ordered Ge0.5Si2.5N4 (space group Pm, no. 6), -1.5% biaxial strain in the (001) plane; HSE06@PBE; computed Eg^dir 5.701 eV
PbF2 (space group Fm-3m), +3% biaxial strain in the (111) plane; HSE06@PBE; computed Eg^dir 5.853 eV [observed: unstrained PbF2 (cubic, Fm-3m): band gap = 5.0 eV]
ordered W0.5Mo0.5S2 (space group P-6m2, no. 187), -1% biaxial strain in the (0001) plane; HSE; computed Eg^dir 2.286 eV [observed: unstrained W0.5Mo0.5S2 (alloy, P63/mmc): smallest direct gap = 1.92 eV (80 K, reflectance)]
Na4Mg2SeS3 (space group Fmm2, no. 42), +3% uniaxial strain along [010]; mBJ; computed Eg^dir 4.617 eV
Mg5ZnO6 (space group C2/m, no. 12), +3% shear strain between [001] and [010]; GGA-PBE; computed Eg^dir 3.861 eV
Ga2AlN3 (space group P-3m1, no. 164), on the lattice of Sc2AlN3; LDA; computed Eg^dir 1.377 eV [observed: Ga2AlN3 (alloy, P63mc): band gap = 4.09 eV (film, photoluminescence peak)]
wurtzite InP, +2.4% uniaxial strain along [0001]; LDA; computed Eg^dir 0.375 eV [observed: InP (P63mc): band gap = 1.42 eV (nanostructure, 300 K, photoluminescence)]
h-BN (space group P63/mmc), at 1.5 GPa; GW (G₀W₀@PBE); computed Eg^dir 4.848 eV [observed: BN (hexagonal (layered), P63/mmc): smallest direct gap = 6.42 eV (film, 300 K, photocurrent excitation spectroscopy)]
OII-HfO2, at 4.5 GPa; PBE0@PBE; computed Eg^dir 5.825 eV [observed: HfO2 (phase not stated) at ambient pressure: smallest direct gap = 5.9 eV]
ordered Ge0.25Si0.75 (space group Fmm2, no. 42), -1% biaxial strain in the (100) plane; PW91; computed Eg^dir 0.209 eV
alpha-GeTe; PBE0@PBE; computed Eg^dir 1.247 eV
TiNiSi (space group F-43m), -1.2% biaxial strain in the (110) plane; GW (G₀W₀@PBE); computed Eg^dir 1.994 eV